DFT results

Formula; Symmetry; Case; Functional; Remark; Result; experiment
Al3GaAs4 (aluminum gallium arsenide); P-43m; (111)-plane biaxial strain: -2.25%, cell clamped out of plane; PBEsol; -; "energy relative to the unstrained cell 13.76 meV/atom; mean in-plane stress, positive in tension -4.423 GPa"; -
SnGeO3; C2/m; under biaxial strain of -0.75% in the (001) plane; r2SCAN+rVV10; doubtful; electron effective mass 0.32 m_e; -
galena (PbS); Fm-3m; -; AM05; -; volume 26.4 Å³/atom; volume = 25.86 Å³/atom (120 K, diffraction)
Ta3Nb4N7 (tantalum niobium nitride); I4/mmm; ordered I4/mmm structure with 19% unlike-atom pairs; PBE; -; "density of states within about 0.4 eV of the Fermi level 0.459 states/eV per atom; energy relative to the I4/mmm order with 57% unlike pairs 14.03 meV/atom"; -
NbMo intermetallic; Cmmm; -; SCAN; -; volume 16.7 Å³/atom; -
TiHf2NbSi4 (titanium hafnium niobium silicide); Pmmm; -; PET-OMat-S (machine-learned potential); without LO-TO splitting; highest zone-center phonon 364 cm-1; -
Co6ZnGeC2; P4/mmm; under biaxial strain of -0.8% in the (001) plane; LDA; -; strain normal to the (001) plane 0.569 %; -
rutile GeO2; P4_2/mnm; +1.5% [110] uniaxial strain; HSE06+D3(BJ); -; calculated smallest direct gap 2.989 eV; unstrained GeO2 (rutile, P42/mnm): band gap = 4.68 eV
W4CoNi intermetallic; R-3m; at 9 gigapascals; PBEsol; -; "lattice constant a 4.189 Å; lattice constant c 17.69 Å; density 15.81 g/cm³; mean distance to the nearest neighbour 2.349 Å; shortest distance from W to its first shell of neighbours 2.335 Å; longest distance from W to its first shell of neighbours 2.985 Å"; -
Ca3MgO4 (calcium magnesium oxide); P4/mmm; -; SevenNet-0 (machine-learned potential); -; formation energy -2.85 eV/atom; -
TiGe2O6; C2; under biaxial strain of -2% in the (010) plane; PBE; -; "energy relative to the unstrained cell 3.051 meV/atom; mean in-plane stress, positive in tension -1.244 GPa"; -
AgIn intermetallic; P4/mmm; relaxed from P4/mmm; PET-OMat-S (machine-learned potential); -; volume 21.0 Å³/atom; -
WS2 (tungsten sulfide); -; ultrathin sheet, uniaxially strained by +1% along a shortest lattice vector; Stillinger-Weber (force field); without LO-TO splitting; highest zone-center phonon 486 cm-1; -
CuO (copper oxide); P4_2/mmc; +1.2% [001] uniaxial strain; PBE; -; "density of states within about 0.2 eV of the Fermi level 0.560 states/eV per atom; mean Fermi velocity 2.959 10⁵ m/s; energy relative to the unstrained cell 1.098 meV/atom; uniaxial stress, positive in tension 2.661 GPa"; -
TiTaGeSi3; C2; -; PET-OMAD-S (machine-learned potential); -; volume 14.5 Å³/atom; -
BaGeO2S; P4/mmm; -; PBE+D3; doubtful; density of states within about 0.2 eV of the Fermi level 0.306 states/eV per atom; -
Mg3Zn4O7 (magnesium zinc oxide); R3m; (11-20)-plane biaxial strain: +2%, cell clamped out of plane; rigid-ion Morse (force field); -; "energy relative to the unstrained cell 8.748 meV/atom; mean in-plane stress, positive in tension 5.656 GPa"; -
BaSrO2 (barium strontium oxide); R-3m; constrained to the BaHgO2 lattice; MACE-MPA-0 (machine-learned potential); -; "elastic constant C11 40.62 GPa; elastic constant C12 33.27 GPa; elastic constant C13 49.33 GPa; elastic constant C33 126.3 GPa; elastic constant C44 -77.33 GPa"; -
wurtzite InN; P63mc; +1.5% biaxial strain in the (10-10) plane, other dimensions held; PBEsol; -; "energy relative to the unstrained cell 6.093 meV/atom; mean in-plane stress, positive in tension 4.302 GPa"; -
NaAgClBr; R3m; under biaxial strain of +3% in the (0001) plane; PBE+D3; -; "energy relative to the unstrained cell 4.392 meV/atom; mean in-plane stress, positive in tension 0.953 GPa"; -
Zn3HgTe4 (zinc mercury telluride); R3m; -; PBE; doubtful: the gap is so narrow that the bands may be inverted; electron effective mass 0.03 m_e; -
Ga2AlInSb4 (gallium aluminum indium antimonide); Pmm2; -; PET-OMat-S (machine-learned potential); -; volume 31.6 Å³/atom; -
Ge6SeTe5; Cm; under biaxial strain of +2% in the (001) plane; r2SCAN; -; volume 27.9 Å³/atom; -
ZrTiCu2; P4mm; -; EAM (force field); -; lowest optical phonon at the zone centre (negative if imaginary) 42.49 cm⁻¹; -